{"formula": "CsCl-type CoZr", "xc": "r2SCAN+SOC", "remark": "not the ground state", "net spin moment [μB per atom]": 0.5}
{"formula": "Rb2KTeH", "sg": "No. 123", "case": "uniaxially strained by +1% along [100]", "xc": "r2SCAN+D3(BJ)-ATM", "cell volume per atom [Å3/atom]": 33}
{"formula": "ordered Rb0.5Na0.5ScS2", "sg": "No. 187", "xc": "PET-OMAD-S (machine-learned potential)", "elastic stiffness c44 [GPa]": 24.15, "polycrystalline Poisson's ratio ν (Hill average)": 0.257, "longitudinal sound velocity vl (polycrystalline) [km/s]": 5.431, "polycrystalline transverse sound velocity [km/s]": 3.107, "Debye temperature from elastic constants [K]": 368.9}
{"formula": "delafossite CuAlO2", "sg": "R-3m", "experiment": "electronic permittivity = 5.1 (single crystal, in the basal plane, fit to refractive-index dispersion from interference fringes)", "xc": "PBEsol", "lowest q = 0 optical phonon frequency ν_opt (minus sign if imaginary) [1/cm]": 154.2, "average ε∞": 5.738, "mean long-wavelength refractive index": 2.395, "birefringence (ne − no)": -0.361}
{"formula": "Ir3Ga", "sg": "No. 123", "xc": "SevenNet-l3i5 (machine-learned potential)", "remark": "without LO-TO splitting", "highest optical phonon frequency at Γ [1/cm]": 231}
{"formula": "As2O2Se", "sg": "No. 139", "xc": "MACE-MPA-0 (machine-learned potential)", "cell volume per atom [Å3/atom]": 15}
{"formula": "MnGa", "sg": "No. 198", "xc": "PBEsol", "cell volume per atom [Å3/atom]": 13}
{"formula": "TiTaCr4", "sg": "F-43m", "case": "-2% biaxial strain in the (110) plane", "xc": "r2SCAN", "lowest q = 0 optical phonon frequency ν_opt (minus sign if imaginary) [1/cm]": 177.3}
{"formula": "GaVO4 (gallium vanadate)", "sg": "No. 82", "xc": "PBEsol", "remark": "doubtful", "hole effective mass (harmonic mean over directions) [m₀]": 4.444, "polycrystalline Poisson's ratio ν (Hill average)": 0.153}
{"formula": "LuAuTe2", "sg": "No. 166", "xc": "HSE06", "cell volume per atom [Å3/atom]": 36}
{"formula": "chalcopyrite CuInS2", "sg": "I-42d", "case": "-1% biaxial strain in the (100) plane", "xc": "WC", "strain-induced change in total energy [meV/atom]": 1.057, "avg. in-plane stress (+ = tension) [GPa]": -0.746}
{"formula": "Y3InS6", "sg": "No. 146", "xc": "MS1", "hole effective mass (harmonic mean over directions) [m₀]": 0.708}
{"formula": "Cu2MgSiO4", "sg": "No. 12", "xc": "HSE06", "lowest q = 0 optical phonon frequency ν_opt (minus sign if imaginary) [1/cm]": 114.2}
{"formula": "SnPb2ZnSeTe3", "sg": "No. 6", "xc": "PBEsol", "polycrystalline transverse sound velocity [km/s]": 1.565, "Debye temperature from elastic constants [K]": 166.0}
{"formula": "ordered InP0.75As0.25", "sg": "No. 156", "xc": "PET-MAD-S 1.6 (machine-learned potential)", "E_form [eV/atom]": -0.4}
{"formula": "MgMoO4", "sg": "Cmcm", "experiment": "MgMoO4 (C2/m): formation enthalpy = -329.9 kcal/mol (298 K)", "xc": "r2SCAN", "remark": "doubtful: it includes the strain energy of another functional's geometry", "E_form [eV/atom]": -2.5}
{"formula": "Heusler MnCo2Si", "sg": "No. 225", "case": "(110)-plane biaxial strain: +4.5%", "xc": "BLYP", "remark": "without LO-TO splitting", "highest optical phonon frequency at Γ [1/cm]": 301}
{"formula": "Sn3Se4", "sg": "Pbam", "case": "on the lattice of Pb3Se4", "xc": "PBEsol", "calculated energy gap [eV]": 0.0}
{"formula": "Ba2Bi2O2Te2S", "sg": "No. 12", "xc": "r2SCAN", "E_form [eV/atom]": -1.6}
{"formula": "CuLi", "sg": "No. 221", "xc": "HSE12s+SOC", "remark": "without LO-TO splitting", "highest optical phonon frequency at Γ [1/cm]": 349}
{"formula": "PdRuF6", "sg": "R-3", "xc": "r2SCAN", "remark": "without LO-TO splitting", "highest optical phonon frequency at Γ [1/cm]": 579}
{"formula": "NbPdGe", "sg": "No. 186", "xc": "HSE06", "calculated energy gap [eV]": 0.0}
{"formula": "Y4HfZrN6", "sg": "C2/m", "xc": "PBEsol", "mean density of states in a window of roughly ±0.4 eV centred on EF [states/eV per atom]": 0.187}
{"formula": "TiIrPtAu", "sg": "No. 47", "xc": "PBEsol", "polycrystalline transverse sound velocity [km/s]": 2.623, "Debye temperature from elastic constants [K]": 353.4}